## TiSSe, sheet, on the lattice of SnSSe
DFT-PBEsol results
calculated energy gap: 0.31 eV

## CuNd2O4 (space group I4/mmm, tetragonal), -1.5% uniaxial strain along [001]
DFT (LDA) results
electronic density of states near the Fermi level (within about 0.2 eV): 2.662 states/eV per atom
spin polarization ratio near the Fermi energy: 97.26 %
largest on-site spin moment: 2.696 μ_B
E_strain: 2.127 meV/atom
σ_uniaxial (tensile > 0): -3.434 GPa
observed: CuNd2O4 (I4/mmm): ordered moment = 1.3 μB (for Nd, roughly, at 0.4 K, by neutron scattering, on a single crystal)

## α-AlH3, -2% uniaxial strain along [0001]
DFT-PBE results
remark: doubtful
length of lattice vector a: 4.503 Å
observed: unstrained AlH3 (α, R-3c): a = 4.449, c = 11.804 Å

## Co2Fe2Mn (space group Imm2, orthorhombic), -2% uniaxial strain along [100]
DFT-PBEsol results
remark: doubtful
net magnetic moment μ: 0.30 μB/atom

## F4MnPd (space group Cmmm, orthorhombic), spins ferromagnetic
DFT-PBEsol results
ΔEf: -1.70 eV/atom

## Mg2O3Zn (space group I4/mmm, tetragonal), +1.6% uniaxial strain along [100]
SevenNet-0 (machine-learned potential) results
E_strain: 1.639 meV/atom
σ_uniaxial (tensile > 0): 3.360 GPa

## C2SiTa (space group P3m1, trigonal), +1.5% biaxial strain in the (0001) plane
DFT-PBE results
E_strain: 6.105 meV/atom
average in-plane normal stress (+ tensile, − compressive): 5.713 GPa

## FeRuSi4 (space group P4/mmm, tetragonal)
DFT-PBE results
volume per atom: 13.9 A^3/atom

## PbHgSSe (space group R3m)
WC results
hole effective mass (harmonic mean over directions): 0.534 mₑ

## Ga3AsSb2 (space group Imm2)
DFT-PBEsol results
maximum first-shell As–neighbour separation r_max: 2.514 Å

## CuInF2Cl2 (space group P4mm)
SevenNet-l3i5 (machine-learned potential) results
remark: doubtful: it includes the strain energy of another functional's geometry
ΔEf: -1.30 eV/atom

## S3SeTaW (space group P3m1, trigonal)
PBE+D3(BJ) results
ΔEf: -0.95 eV/atom